When tetragonal CaSr₂O₂ClBr (I4mm) is calculated with GGA-PBEsol, the formation energy is -2.63 eV per atom.
We ran r²SCAN on PtPdGeSi (Pmn21) and found that its volume is 15.6 Å³ per atom.
When monoclinic ordered Sc₀.₅In₀.₂₅Ga₀.₂₅N (Pm) is calculated with SOGGA, the lowest optical phonon at the zone centre (negative if imaginary) is 101.7 cm⁻¹.
We ran GGA-PBEsol on orthorhombic Al₃PAsSb (C222₁) and found that its formation energy is -0.35 eV per atom.
When monoclinic Au₃Pt (C2/m) (biaxial ε∥ = +2.4%, (001) plane) is calculated with GGA-PBEsol, the lowest optical phonon at the zone centre (negative if imaginary) is 48.53 cm⁻¹.
We ran r²SCAN on tetragonal In₂MgS₄ (P4̄2m) and found that its lowest optical phonon at the zone centre (negative if imaginary) is 67.64 cm⁻¹.
We ran r²SCAN+D3(BJ)-ATM on MgAl2Se4 (P-42m) and found that its volume is 24.9 Å³ per atom.
When rhombohedral Zr₃N₄ (R3̄m) is calculated with PET-OMat-S (machine-learned potential), the volume is 12.4 Å³ per atom. Experimentally, Zr3N4 (I-43d) has a volume of 10.94 Å³/atom (diffraction).
We ran PET-OMAD-S (machine-learned potential) on tetragonal AuPd₂V (P4/mmm) and found that its volume is 14.7 Å³ per atom.
When SnPb4SeTe4 (C2/m) is calculated with HSE, the shortest distance from Sn to its first shell of neighbours is 3.170 Å and the longest distance from Sn to its first shell of neighbours is 3.176 Å.
We ran MS2 on SrAu3Ag2 (P6/mmm) (remark: doubtful: it includes the strain energy of another functional's geometry) and found that its formation energy is -0.34 eV per atom.
We ran HSE03 on rhombohedral Al₅N₂P₃ (R3m) and found that its lowest optical phonon at the zone centre (negative if imaginary) is 77.71 cm⁻¹.
When α-GeTe is calculated with GGA-PBEsol (remark: doubtful: two programs disagree under PBEsol), the mean lattice thermal conductivity at 300 K is 4.221 W/(m K), the lattice thermal conductivity across the c axis at 300 K is 4.554 W/(m K) and the mean lattice thermal conductivity at 300 K with a single isotope of each element is 4.327 W/(m K). In the lab, it shows a thermal conductivity of 8 W/(m K) (300 K) and a thermal conductivity of 3 W/(m K) (1e+21 carriers per cm³, 300 K, lattice part, pristine, p-type).
We ran DFT-LDA on Hf2ZrPbSe8 (P3m1) (remark: doubtful: it includes the strain energy of another functional's geometry) and found that its formation energy is -0.98 eV per atom.
When cubic HfS₂ (Fd3̄m) is calculated with HSEsol, the theoretical smallest direct gap is 1.291 eV.
We ran r²SCAN on tetragonal Pd₂Ge (I4/mmm) and found that its phonon-limited resistivity at 300 K is 7.1 μΩ cm.
We ran GGA-PBEsol on triclinic AlAuPd₄ (P1̄) and found that its density of states within about 0.4 eV of the Fermi level is 0.631 states/eV per atom and its highest zone-centre vibration of the computed cell is 240.1 cm⁻¹.
When tetragonal Zn₄AgLiAu₆ (I4/mmm) is calculated with HISS, the density of states within about 0.4 eV of the Fermi level is 0.212 states/eV per atom.
We ran SCAN+rVV10 on tetragonal NbBaNO₂ (P4mm) and found that its formation energy is -2.64 eV per atom.
When monoclinic ordered SrPdAuSi₀.₅Ge₁.₅ (C2) is calculated with vdW-DF, the density of states within about 0.4 eV of the Fermi level is 0.437 states/eV per atom.
When Ga3N2As (I-4m2) is calculated with SG4, the density of states within about 0.2 eV of the Fermi level is 0.108 states/eV per atom.
We ran r²SCAN+rVV10 on tetragonal CuF (I4/mmm) and found that its density of states within about 0.2 eV of the Fermi level is 0.460 states/eV per atom, its mean Fermi velocity is 1.980 10⁵ m/s, its spin polarisation near the Fermi level is -59.27 % and its largest spin moment on one atom is 0.073 μB.
We ran GGA-PBEsol on tetragonal Ga₅CoHf (P4/mmm) and found that its phonon-limited resistivity at 300 K is 15.7 μΩ cm.
When Rb2AgRhH6 (P-3m1) (-3% biaxial strain in the (0001) plane) is calculated with r²SCAN+D3(BJ)-ATM, the static dielectric constant is 7.7.